InLuN2 (space group P3m1, no. 156), using the ScInN2 cell parameters by GW (G₀W₀@PBE) (remark: doubtful) -> computed band gap 0.50 eV
μ-Co6Nb7, under biaxial strain of +0.75% in the (0001) plane by DFT (LDA) -> computed band gap 0.00 eV
GeSiO4 (space group C2, no. 5), under biaxial strain of +0.8% in the (001) plane by DFT-PBE -> computed band gap 4.04 eV
rock salt SrO by GW (G₀W₀@PBEsol) -> computed band gap 5.04 eV; vs expt.: band gap 5.77 eV
ZrAl2CaO6 (space group R32, no. 155) by HSE06@PBE -> computed band gap 5.68 eV
rock salt YbO by PBEsol+SOC -> computed band gap 0.00 eV; vs expt.: YbO (Fm-3m): band gap 0.25 eV (film, optical absorption)
CdI2-type HfSe2 by HSE03 -> computed band gap 0.87 eV; vs expt.: band gap 1.1 eV
Pb2HfTiO6 (space group R3m), +1.5% biaxial strain in the (11-20) plane by r²SCANh -> computed band gap 3.78 eV
Al3CuPt (space group P3m1, no. 156) by DFT-PBE -> computed band gap 0.00 eV
Si11GeN16 (space group P1, no. 1), uniaxial strain ε = -1% along [001] by GFN1-xTB (tight binding) -> computed band gap 4.20 eV
AlGa2InSe6 (space group Cm, no. 8) by HSE06@PBE -> computed band gap 0.99 eV
hexagonal ZnS, under biaxial strain of -1.5% in the (0001) plane by HSE06@PBE -> computed band gap 3.24 eV; vs expt.: unstrained ZnS (2H, P63mc): band gap 3.91 eV (2 K, gap at Gamma)
Sn9Pb (space group C2, no. 5), P = 4 GPa by PBE+D3(BJ) -> computed band gap 0.00 eV
TiPBr (space group P3m1, no. 156), under biaxial strain of -1% in the (0001) plane by hybrid DFT (HSE06) -> computed band gap 1.70 eV
IrEuGe3 (space group I4mm, no. 107) by DFT-PBEsol -> computed band gap 0.00 eV
AlGa3As4 (space group Pm, no. 6), under biaxial strain of -1% in the (001) plane by DFT-PBEsol -> computed band gap 0.72 eV; vs expt.: Ga0.75Al0.25As (alloy, F-43m): band gap 1.81 eV (film, 300 K, direct, reflectivity)
YSc5N6 (space group P4/mmm, no. 123) by PBE0 -> computed band gap 1.53 eV
TiSi (space group F-43m, no. 216) by hybrid DFT (HSE06) (remark: doubtful: the step to a band edge, which was taken from another method's bands, may not hold here) -> computed band gap 0.68 eV; vs expt.: TiSi (Pnma): band gap 0 eV (metallic, no gap)
BiPb (space group C2/m, no. 12), under biaxial strain of -1.6% in the (001) plane by DFT-PBE -> computed band gap 0.00 eV
alpha-quartz GeO2 (space group P3221) by HSE06@PBE -> computed band gap 5.29 eV; vs expt.: band gap 6.6 eV (hexagonal, quartz type)
GeS2O6 (space group P21/c, no. 14), using the GeSe2O6 cell parameters by DFT (r2SCAN) -> computed band gap 3.21 eV
CaAl2Si2-type Cd2BaAs2 by DFT-PBEsol (remark: doubtful: the gap is so narrow that the bands may be crossed or inverted) -> computed band gap 0.07 eV; vs expt.: band gap 0.73 eV (powder, photoluminescence)
Hf2YKO6 (space group Amm2, no. 38) by HSE06@PBE -> computed band gap 5.82 eV
W3NbSSe7 (space group P3m1, no. 156), uniaxial strain ε = -1% along [1-100] by GFN1-xTB (tight binding) -> computed band gap 0.00 eV